Computed values

At the r2SCAN+rVV10 level, NiAlAsSe in P3m1 shows an energy of formation of -0.5 eV/atom.
At the r²SCAN level, Be₄Al₄C₅ in P-3m1, trigonal shows an energy of formation of -0.2 eV/atom.
At the r2SCAN+rVV10 level, Nb₃Rh₂As₂ in P2₁/m, monoclinic shows an energy of formation of -0.6 eV/atom.
At the r²SCAN level, Bi₂O₃ in R3, rhombohedral shows an energy of formation of -1.1 eV/atom. When Bi2O3 (P21/c) is measured, the formation enthalpy is -570.7 kJ/mol (298 K).
At the r²SCAN level, MgTaN₂ in P6₃/mmc, hexagonal shows an energy of formation of -1.3 eV/atom.
At the r²SCAN level, Mn₂BeSi₃ in Amm2, orthorhombic shows an energy of formation of -0.3 eV/atom.
According to r²SCAN, Y2Mn3Al in R-3m has an energy of formation of -0.2 eV/atom.
At the r²SCAN level, Ti₆Mo₂Ge in R-3, rhombohedral shows an energy of formation of -0.2 eV/atom.
According to HSE06+D3, La₂FeS₄ in P2₁/m, monoclinic has an energy of formation of -2.1 eV/atom.
At the r²SCAN level, ZrTa₂Ge₃ in P-6m2, hexagonal shows an energy of formation of -0.2 eV/atom.
According to r²SCAN, La₂FeSi₄ in Amm2, orthorhombic has an energy of formation of -0.5 eV/atom.
According to r²SCAN, Cr₆C in Pmmm, orthorhombic has an energy of formation of 0.2 eV/atom.
At the r2SCAN+rVV10 level, MnGeS3 in C2/c shows an energy of formation of -0.6 eV/atom.
According to r²SCAN, Ba₂₃Ca₁₇O₄₀ in P3, trigonal (spin polarisation off) has an energy of formation of -2.9 eV/atom.
According to r2SCAN+rVV10, TiRh₃Bi₁₂ in R-3, rhombohedral has an energy of formation of -0.1 eV/atom.
According to r2SCAN+rVV10, Cr₄Sb₂P₃ in P2₁, monoclinic has an energy of formation of -0.3 eV/atom.
At the r²SCAN level, Y₉C in P2₁/m, monoclinic shows an energy of formation of -0.1 eV/atom.
At the r²SCAN level, AgRuTaO₅ in P3, trigonal shows an energy of formation of -1.8 eV/atom.
At the r²SCAN level, Au2ScRuO6 in P2/m shows an energy of formation of -1.3 eV/atom.
According to r2SCAN+rVV10, Tl₂SnS₂ in P-3m1, trigonal has an energy of formation of -0.4 eV/atom.
At the r²SCAN level, GeS2 in F222 shows an energy of formation of -0.4 eV/atom. In experiments on GeS2 (P21/c), the formation enthalpy is -125 kJ/mol (at 298 K, by fluorine bomb calorimetry).
According to HSEsol, K₂Nb₃Br₉ in C2/m, monoclinic has an energy of formation of -1.3 eV/atom.
At the r²SCAN level, Fe₆Al₂C in I4/mmm, tetragonal shows an energy of formation of -0.1 eV/atom.
At the r²SCAN level, Ag3InHfO5 in P-31m shows an energy of formation of -1.7 eV/atom.